First-principles data

kesterite Cu2ZnSnSe4, -1% axial strain in the [001] direction; PET-OMAD-S (machine-learned potential); direction-averaged lattice contribution to the thermal conductivity at 300 K: 6.375 W/mK; phonon thermal conductivity perpendicular to the c-axis at 300 K: 6.378 W/mK; lattice contribution to the c-axis thermal conductivity at 300 K: 6.370 W/mK; mean phonon thermal conductivity κ_ph at 300 K, excluding phonon-isotope scattering: 6.458 W/mK [experimental value: Cu2ZnSnSe4 (I-4): thermal conductivity = 3.75 W/(m K) (at slightly above 300 K, on a pressed powder); unstrained Cu2ZnSnSe4 (I-4): thermal conductivity = 3.2 W/(m K)]
B2PAs (P-4m2), at 16 GPa; PET-MAD-S 1.6 (machine-learned potential); direction-averaged lattice contribution to the thermal conductivity at 300 K: 554.8 W/mK; phonon thermal conductivity perpendicular to the c-axis at 300 K: 600.8 W/mK; lattice contribution to the c-axis thermal conductivity at 300 K: 462.7 W/mK; mean phonon thermal conductivity κ_ph at 300 K, excluding phonon-isotope scattering: 605.1 W/mK
InGaAlN3 (P3m1), (11-20) biaxial strain, ε = -2%; PET-OMat-S (machine-learned potential); direction-averaged lattice contribution to the thermal conductivity at 300 K: 64.83 W/mK; phonon thermal conductivity perpendicular to the c-axis at 300 K: 76.51 W/mK; lattice contribution to the c-axis thermal conductivity at 300 K: 41.45 W/mK; mean phonon thermal conductivity κ_ph at 300 K, excluding phonon-isotope scattering: 66.60 W/mK
1T-SnSe2 (P-3m1); r²SCAN+D3(BJ) (remark: doubtful: two programs disagree under rVV10); direction-averaged lattice contribution to the thermal conductivity at 300 K: 6.949 W/mK; lattice contribution to the c-axis thermal conductivity at 300 K: 1.315 W/mK; mean phonon thermal conductivity κ_ph at 300 K, excluding phonon-isotope scattering: 7.081 W/mK [experimental value: thermal conductivity = 0.9 W/(m K) (single crystal, along c, 300 K, laser flash)]
GaBP2 (P-4m2), -1.2% biaxial strain in the (110) plane; PET-OMat-S (machine-learned potential); direction-averaged lattice contribution to the thermal conductivity at 300 K: 75.90 W/mK; phonon thermal conductivity perpendicular to the c-axis at 300 K: 84.30 W/mK; lattice contribution to the c-axis thermal conductivity at 300 K: 59.11 W/mK; mean phonon thermal conductivity κ_ph at 300 K, excluding phonon-isotope scattering: 82.94 W/mK
ordered Ga0.4Al0.6N (I4/mmm), +2.4% [110]/[001] shear strain; PET-MAD-S 1.6 (machine-learned potential); direction-averaged lattice contribution to the thermal conductivity at 300 K: 17.29 W/mK; phonon thermal conductivity perpendicular to the c-axis at 300 K: 19.18 W/mK; mean phonon thermal conductivity κ_ph at 300 K, excluding phonon-isotope scattering: 17.37 W/mK
Cs2TiF6 (P-3m1); PET-OMat-S (machine-learned potential); direction-averaged lattice contribution to the thermal conductivity at 300 K: 0.667 W/mK; phonon thermal conductivity perpendicular to the c-axis at 300 K: 0.729 W/mK; lattice contribution to the c-axis thermal conductivity at 300 K: 0.543 W/mK; mean phonon thermal conductivity κ_ph at 300 K, excluding phonon-isotope scattering: 0.668 W/mK
MgScAlO4 (Imma); PET-MAD-S 1.6 (machine-learned potential); direction-averaged lattice contribution to the thermal conductivity at 300 K: 21.47 W/mK; mean phonon thermal conductivity κ_ph at 300 K, excluding phonon-isotope scattering: 21.62 W/mK [experimental value: MgScAlO4 (R-3m): thermal conductivity = 6.2 W/(m K) (295 K, dc heated bar)]
CaF2 (Fm-3m), -2.25% uniaxial strain along [111]; PET-OMAD-S (machine-learned potential); direction-averaged lattice contribution to the thermal conductivity at 300 K: 9.333 W/mK; phonon thermal conductivity perpendicular to the c-axis at 300 K: 8.534 W/mK; lattice contribution to the c-axis thermal conductivity at 300 K: 10.93 W/mK; mean phonon thermal conductivity κ_ph at 300 K, excluding phonon-isotope scattering: 9.380 W/mK [experimental value: unstrained CaF2 (Fm-3m): thermal conductivity = 9.7 W/(m K) (295 K, two-strip method); unstrained CaF2 (cubic, Fm-3m): thermal conductivity = 9.71 W/(m K) (single crystal, 309 K)]
SnPtS4 (P3m1), 1/1 SL; rev-vdW-DF2; direction-averaged lattice contribution to the thermal conductivity at 300 K: 28.53 W/mK; phonon thermal conductivity perpendicular to the c-axis at 300 K: 42.25 W/mK; lattice contribution to the c-axis thermal conductivity at 300 K: 1.073 W/mK; mean phonon thermal conductivity κ_ph at 300 K, excluding phonon-isotope scattering: 29.32 W/mK
wurtzite SiGe (P63mc); PET-MAD-S 1.6 (machine-learned potential); direction-averaged lattice contribution to the thermal conductivity at 300 K: 139.4 W/mK; phonon thermal conductivity perpendicular to the c-axis at 300 K: 141.3 W/mK; lattice contribution to the c-axis thermal conductivity at 300 K: 135.7 W/mK; mean phonon thermal conductivity κ_ph at 300 K, excluding phonon-isotope scattering: 201.0 W/mK
SnSSe (I212121); PET-MAD-S 1.6 (machine-learned potential); direction-averaged lattice contribution to the thermal conductivity at 300 K: 2.034 W/mK; mean phonon thermal conductivity κ_ph at 300 K, excluding phonon-isotope scattering: 2.073 W/mK
ordered SrSe0.5S0.5 (P4/mmm); r2SCAN; direction-averaged lattice contribution to the thermal conductivity at 300 K: 8.361 W/mK; phonon thermal conductivity perpendicular to the c-axis at 300 K: 8.583 W/mK; lattice contribution to the c-axis thermal conductivity at 300 K: 7.917 W/mK; mean phonon thermal conductivity κ_ph at 300 K, excluding phonon-isotope scattering: 8.533 W/mK
TiSiC2 (P63mc), under an applied pressure of 5 GPa; PET-OMAD-S+D3(BJ) (machine-learned potential); direction-averaged lattice contribution to the thermal conductivity at 300 K: 50.46 W/mK; phonon thermal conductivity perpendicular to the c-axis at 300 K: 64.75 W/mK; lattice contribution to the c-axis thermal conductivity at 300 K: 21.87 W/mK; mean phonon thermal conductivity κ_ph at 300 K, excluding phonon-isotope scattering: 52.82 W/mK
HfZrN2O (I4mm), at 6 GPa; r2SCAN (remark: doubtful); direction-averaged lattice contribution to the thermal conductivity at 300 K: 14.49 W/mK; phonon thermal conductivity perpendicular to the c-axis at 300 K: 18.31 W/mK; mean phonon thermal conductivity κ_ph at 300 K, excluding phonon-isotope scattering: 14.55 W/mK
ordered Hg0.8Cd0.2S (I-4m2); r2SCAN (remark: doubtful); direction-averaged lattice contribution to the thermal conductivity at 300 K: 0.768 W/mK; phonon thermal conductivity perpendicular to the c-axis at 300 K: 0.814 W/mK; mean phonon thermal conductivity κ_ph at 300 K, excluding phonon-isotope scattering: 0.771 W/mK
BaBiSbO6 (P312); r2SCAN; direction-averaged lattice contribution to the thermal conductivity at 300 K: 4.937 W/mK; phonon thermal conductivity perpendicular to the c-axis at 300 K: 5.828 W/mK; lattice contribution to the c-axis thermal conductivity at 300 K: 3.156 W/mK; mean phonon thermal conductivity κ_ph at 300 K, excluding phonon-isotope scattering: 4.953 W/mK
MgZrN2 (R-3m); PET-OMat-S (machine-learned potential); direction-averaged lattice contribution to the thermal conductivity at 300 K: 14.16 W/mK; phonon thermal conductivity perpendicular to the c-axis at 300 K: 15.77 W/mK; lattice contribution to the c-axis thermal conductivity at 300 K: 10.94 W/mK; mean phonon thermal conductivity κ_ph at 300 K, excluding phonon-isotope scattering: 14.58 W/mK
ordered Ga0.25Al0.75N (C2/m), under an applied pressure of 12 GPa; PET-OMat-S (machine-learned potential); direction-averaged lattice contribution to the thermal conductivity at 300 K: 28.36 W/mK; mean phonon thermal conductivity κ_ph at 300 K, excluding phonon-isotope scattering: 28.59 W/mK
La2Se3 (R-3c); PET-OMat-S (machine-learned potential); direction-averaged lattice contribution to the thermal conductivity at 300 K: 1.857 W/mK; phonon thermal conductivity perpendicular to the c-axis at 300 K: 1.762 W/mK; lattice contribution to the c-axis thermal conductivity at 300 K: 2.045 W/mK; mean phonon thermal conductivity κ_ph at 300 K, excluding phonon-isotope scattering: 1.868 W/mK
Ba2PbS3 (P-3m1); PBEsol (remark: doubtful); direction-averaged lattice contribution to the thermal conductivity at 300 K: 1.133 W/mK; lattice contribution to the c-axis thermal conductivity at 300 K: 0.972 W/mK
SeO3 (Pnna); PBEsol (remark: doubtful: two programs disagree under PBEsol); direction-averaged lattice contribution to the thermal conductivity at 300 K: 14.24 W/mK; mean phonon thermal conductivity κ_ph at 300 K, excluding phonon-isotope scattering: 14.47 W/mK
β-Si3N4, (0001) biaxial strain, ε = +0.5%; PET-OMat-S (machine-learned potential); direction-averaged lattice contribution to the thermal conductivity at 300 K: 154.0 W/mK; phonon thermal conductivity perpendicular to the c-axis at 300 K: 109.2 W/mK; lattice contribution to the c-axis thermal conductivity at 300 K: 243.6 W/mK; mean phonon thermal conductivity κ_ph at 300 K, excluding phonon-isotope scattering: 160.9 W/mK [experimental value: unstrained Si3N4 (P63/m): thermal conductivity = 20 W/(m K) (ceramic, 298 K, hot-pressed 1900 °C, 4 wt% Y2O3 additive), thermal conductivity = 69 W/(m K) (in the basal plane, 300 K); unstrained Si3N4 (β, P63/m): thermal conductivity = 180 W/(m K) (along c, individual grain in sintered ceramic, thermoreflectance microscopy)]
ordered Sn0.125Si0.875 (Amm2), +1.5% axial strain in the [001] direction; PET-MAD-S 1.6 (machine-learned potential); direction-averaged lattice contribution to the thermal conductivity at 300 K: 45.11 W/mK; mean phonon thermal conductivity κ_ph at 300 K, excluding phonon-isotope scattering: 49.88 W/mK